## MgBi$_2$HfO$_6$ in R3
MACE-MPA-0 (machine-learned potential) results
bulk elastic modulus: 96 GPa

## 2H-carborundum in P6$_3$mc, +0.75% (0001) biaxial strain
r²SCAN results
lowest Γ-point phonon frequency excluding acoustic modes (imaginary reported as negative): 270.9 cm^-1

## Mn (elemental manganese) in Fm$\bar{3}$m
WC results
calculated bandgap energy: 0.00 eV
observed: Mn (phase not stated): band gap 0 eV (a metal, no gap)

## orthorhombic tridymite (silicon(IV) oxide) in C222$_1$
PBE0@PBE results
calculated bandgap energy: 8.26 eV
observed: SiO2 (amorphous): band gap 8.9 eV (approximate)

## K2PbSnBr6 in P4/mmm
GGA-PBE results
remark: without LO-TO splitting
highest optical phonon frequency at Γ: 151 cm^-1

## Mn$_3$Co$_3$Ga$_2$ in R$\bar{3}$m
SevenNet-l3i5 (machine-learned potential) results
E$_f$: -0.08 eV per atom

## rutile TiO2 in P42/mnm
GGA-PBE results
V/N: 10.7 Å³ per atom
observed: volume 10.41 Å³/atom (diffraction)

## SnMgS$_2$ in P4mm
rev-vdW-DF2 results
E$_f$: -0.80 eV per atom